crystal & space group & system & theory & result & measured \\
\hline
CuAl$_{3}$ & P4/mmm & - & PET-OMAD-S (machine-learned potential) & shear modulus (Hill average) 38.73 GPa; Young's modulus (Hill average) 101.7 GPa; energy relative to the C2/m structure -47.58 meV/atom; Poisson's ratio (Hill average) 0.313; longitudinal speed of sound in a polycrystal 5.885 km/s; transverse speed of sound in a polycrystal 3.069 km/s & - \\
LuGaAl2O6 & R3 & - & PBEsol & mean electron mass 0.36 m_e & - \\
CaNiSi$_{2}$O$_{6}$ & C2/c & - & HSEsol & largest spin moment on one atom 1.746 μB & - \\
K$_{2}$Hg$_{3}$Ge$_{2}$S$_{8}$ & C2 & -1.5% uniaxial strain parallel to [100] & PBEsol & computed band gap 1.46 eV & unstrained K2Hg3Ge2S8 (C2): band gap 2.7 eV \\
B1 lithium bromide & - & pressurized to 6 GPa & HSE06@PBE & computed band gap 6.83 eV & LiBr (rock salt, Fm-3m) at ambient pressure: band gap 7.6 eV (mostly low-temperature values) \\
OsSnO & Pmn2$_{1}$ & - & GW (G0W0@PBE) & computed band gap 0.54 eV & - \\
CdHgSeTe & P3m1 & - & PET-MAD-S 1.6 (machine-learned potential) & energy of formation -0.42 eV/atom & - \\
ordered Sc$_{0.25}$In$_{0.75}$N & P3m1 & - & PBE & energy of formation -0.51 eV/atom & - \\
ordered Ge$_{0.5}$Si$_{0.5}$O$_{2}$ & Cmmm & under +1.5% shear between [001] and [010] & PBE & lowest optical phonon at the zone centre (negative if imaginary) 184.9 cm⁻¹; mean electronic relative permittivity 3.942; long-wavelength refractive index (mean over directions) 1.986 & - \\
VPtS4 & P2/m & - & PBE+D3(BJ) & net moment 0.18 μB/atom & - \\
copper tantalum selenide & P-43m & at the lattice parameters of Cu$_{3}$TaS$_{4}$ & rSCAN & hole mass (harmonic mean over directions) 0.577 m_e & - \\
AuCNS & P6$_{3}$mc & - & PBEsol0 & computed band gap 2.55 eV & - \\
zinc(II) chloride & - & ultrathin sheet & WC & computed smallest direct gap 5.077 eV & - \\
Nb2MoN3 & P-6m2 & -3% uniaxial strain along [1-100] & r²SCAN & mean transverse strain 0.790 % & - \\
titanium orthosilicate & Cmmm & - & mBJ & hole mass (harmonic mean over directions) 2.013 m_e & - \\
Ni$_{3}$Cu$_{3}$Sn$_{2}$ & Pmm2 & - & PBE & density of states within about 0.2 eV of the Fermi level 0.507 states/eV per atom & - \\